Calculated properties

RuRh [P2/m], +2.25% biaxial strain in the (010) plane / PET-OMAD-S (machine-learned potential) / volume: 13.8 Å³/atom
Cu9Ga2Ni2Sb [Amm2] / DFT (PBE) / volume: 12.9 Å³/atom
Cu2CoSnS4 [Fmm2], +3% uniaxial strain along [010] / DFT (r2SCAN) / volume: 19.6 Å³/atom; vs measured: unstrained Cu2CoSnS4 (I-42m): volume 19.63 Å³/atom (diffraction)
InCuO [Cmme] / DFT (PBEsol) / volume: 17.0 Å³/atom
PtTe4V [C2/m], ε_[001] = -2.25%, uniaxial / PBE+D3(BJ) / volume: 24.4 Å³/atom
AlBiO6Ti2 [P4/mmm], at a pressure of 2.5 GPa / DFT (r2SCAN) / volume: 11.8 Å³/atom
scheelite-type O4PbW [I41/a], at a pressure of 6 GPa / r2SCAN+rVV10 / volume: 13.8 Å³/atom; vs measured: O4PbW (I41/a) at ambient pressure: volume 14.81 Å³/atom (290 K, diffraction)
CoMgO6Ti2 [R3], ε_[1-100] = +2.4%, uniaxial / DFT (PBE) / volume: 10.6 Å³/atom
BiCu3InNi3 [Pm], +1% isotropic strain within the (001) plane / DFT (LDA) / volume: 13.5 Å³/atom
CoGeMnSi [P21] / DFT (PBEsol) / volume: 11.6 Å³/atom
HgS6Zn5 [P3m1] / PET-OMat-S (machine-learned potential) / volume: 21.2 Å³/atom
AgCaGe [P-62m] / SevenNet-l3i5 (machine-learned potential) / volume: 22.0 Å³/atom
Mg4O8SnZr [P2/m], +3% isotropic strain within the (001) plane / MACE-MPA-0+D3(BJ) (machine-learned potential) / volume: 11.9 Å³/atom
HfWN2 [P-6m2], +4.5% biaxial strain in the (0001) plane / DFT (PBEsol) / volume: 11.1 Å³/atom
IrSi8Ti7 [Pm], +0.5% isotropic strain within the (001) plane / MACE-MPA-0 (machine-learned potential) / volume: 14.6 Å³/atom
Hf3N6Nb2Zr [P3m1] / DFT (PBEsol) / volume: 11.2 Å³/atom
OSZr [F-43m] / MACE-MPA-0 (machine-learned potential) / volume: 16.1 Å³/atom; vs measured: OSZr (P213): volume 15.40 Å³/atom (diffraction)
CoNi2Si6 [Immm] / DFT (PBEsol) / volume: 12.8 Å³/atom
AlO4Ti2 [Fd-3m], at a pressure of 12 GPa / PET-OMat-S (machine-learned potential) / volume: 9.9 Å³/atom
LaO4Ta [Pmn21] / SevenNet-l3i5 (machine-learned potential) / volume: 24.6 Å³/atom; vs measured: LaO4Ta (Cmc21): volume 13.63 Å³/atom (diffraction)
CSi [P3m1] / WC / volume: 10.5 Å³/atom; vs measured: CSi (R3m): volume 10.33 Å³/atom (diffraction)
AgSn2 [P6/mmm] / PET-OMAD-S (machine-learned potential) / volume: 23.3 Å³/atom
CoNiGeSi [P21/m], -3% biaxial strain in the (001) plane / SevenNet-0 (machine-learned potential) / volume: 12.5 Å³/atom
C2SiTa3 [P63/mmc], -1% isotropic strain within the (0001) plane / DFT (PBEsol) / volume: 12.5 Å³/atom